{"compound": "NiSi5P3", "space_group": "F222", "method": "r²SCAN", "site magnetic moment (max.) [Bohr magnetons]": 0.37, "magnetic polarization J [T]": 0.00, "abs(P(E_F)) [%]": 0.0, "energy by which FM order is favored over the best competing order [meV per magnetic atom]": -10}
{"compound": "NaSnN", "space_group": "P63mc", "method": "r2SCAN+rVV10", "average electron effective mass [m_0]": 0.23}
{"compound": "Cu2SrAs2", "space_group": "#139", "method": "r²SCAN", "magnetic moment per atom [μB per atom]": 0.00}
{"compound": "Ba3Ag2Te4", "space_group": "Cm", "method": "r2SCAN+rVV10", "m*_DOS,e [m_0]": 0.56, "effective electron mass m_n* in the direction of lowest mass [m_0]": 0.19, "largest principal value of the conduction-band effective mass tensor [m_0]": 3.75, "interband spacing to the next-higher band at the electron band edge [eV]": 0.41, "valence-band DOS effective mass [m_0]": 1.08, "effective hole mass m_h* along the direction of smallest mass [m_0]": 0.65}
{"compound": "K2NbO3(OH)", "space_group": "Cm", "method": "r²SCAN", "electronic dielectric constant": 3.63, "lowest optical phonon frequency at Γ [cm-1]": 116, "max. Gamma-point phonon frequency (incl. LO/TO splitting) [cm-1]": 3776, "average frequency ω_avg of the polar lattice vibrations [cm-1]": 138}
{"compound": "TaIn3F6", "space_group": "#162", "method": "r2SCAN+rVV10", "magnetic moment per atom [μB per atom]": 0.00}
{"compound": "La2LiHO3", "space_group": "#71", "method": "r2SCAN+rVV10", "volumetric mass density [g/cm^3]": 6.45, "energy above the convex hull of competing phases [meV/atom]": -34, "E_coh per atom [eV/atom]": 5.84, "experiment": "density = 6.4 g/cm³ (orthorhombic, approximate value)"}
{"compound": "IrLi2Na", "space_group": "#225", "method": "HSE06 with spin-orbit coupling", "bandgap calculated using HSE06 with SOC [eV]": 0.09, "E_inv (HSE06, negative for inverted bands) [eV]": -1.73}
{"compound": "SnTiO4", "space_group": "#13", "system": "window: 120 400", "method": "r²SCAN", "phonon frequency ω of the strongest Raman-active mode with 120 < ω < 400 cm⁻¹ [cm-1]": 321, "Raman scattering efficiency of the strongest peak in the 120–400 cm⁻¹ range [10⁻⁹ per cm and steradian]": 226.0, "combined scattering efficiency of all Raman peaks from 120 to 400 cm⁻¹ (longitudinal optical phonons omitted) [10⁻⁹ per cm and steradian]": 588.1, "area of the strongest Raman peak at 120–400 cm⁻¹ normalized to the total area above 50 cm⁻¹ (LO phonons omitted) [%]": 19, "highest Γ-point phonon frequency without LO–TO splitting [cm-1]": 772}
{"compound": "Ga3Mo2Ti3H", "space_group": "#12", "method": "r²SCAN", "atomic volume [Å^3/atom]": 13.9}
{"compound": "Al5Cu8Re2", "space_group": "#139", "method": "r2SCAN+rVV10", "E_f [eV/atom]": -0.24}
{"compound": "kyawthuite (bismuth antimonate)", "space_group": "#15", "method": "r2SCAN+D4", "atomic volume [Å^3/atom]": 12.9, "experiment": "volume = 12.86 Å³/atom (293 K, diffraction)"}
{"compound": "dilithium cyanamide", "space_group": "#139", "method": "HSE06", "theoretical minimum vertical gap between the valence and conduction bands [eV]": 4.91}
{"compound": "PdBiI", "space_group": "#198", "method": "r²SCAN", "atomic volume [Å^3/atom]": 27.5}
{"compound": "Be3PtOs4", "space_group": "#123", "method": "r²SCAN", "atomic volume [Å^3/atom]": 11.8}
{"compound": "Rb2Te5", "space_group": "#12", "method": "evGW0", "theoretical bandgap energy [eV]": 1.06}
{"compound": "CsLu(CO3)2", "space_group": "I-4m2", "method": "HSE06", "low-frequency dielectric constant": 7.4}
{"compound": "CsLi2Cl3", "space_group": "Imm2", "method": "HSE06", "theoretical bandgap energy [eV]": 6.73}
{"compound": "PtScH3", "space_group": "#63", "method": "r²SCAN", "volumetric mass density [g/cm^3]": 8.96, "energy above the convex hull of competing phases [meV/atom]": 32, "E_coh per atom [eV/atom]": 3.93, "DOS at E_F [per eV per atom]": 0.28}
{"compound": "Rb4ZnO3", "space_group": "P-1", "method": "an independent-particle absorption spectrum (r2SCAN+rVV10, shifted to HSE06's gap)", "589 nm birefringence": 0.085, "n(589 nm)": 1.81, "theoretical offset of the absorption edge above E_g [eV]": 0.09}
{"compound": "Ca2H2O", "space_group": "#164", "method": "r²SCAN", "magnetic moment per atom [μB per atom]": 0.00}
{"compound": "ScInB2O6", "space_group": "#148", "method": "r²SCAN", "largest principal effective mass of holes [m_0]": 2.97, "VB1–VB2 splitting at the VBM [eV]": 0.54, "smallest splitting between the lowest and next conduction bands near the conduction band minimum [eV]": 0.59, "minimum VB1–VB2 splitting over states near the VBM [eV]": 0.28, "absolute CBM offset between spin channels [eV]": 0.00, "abs(E_v↑ − E_v↓) [eV]": 0.00}
{"compound": "FeRbSeS", "space_group": "#71", "method": "HSE06", "theoretical minimum vertical gap between the valence and conduction bands [eV]": 2.27}
{"compound": "Hg4SbTe3", "space_group": "#215", "method": "r2SCAN+rVV10", "E_f [eV/atom]": -0.04}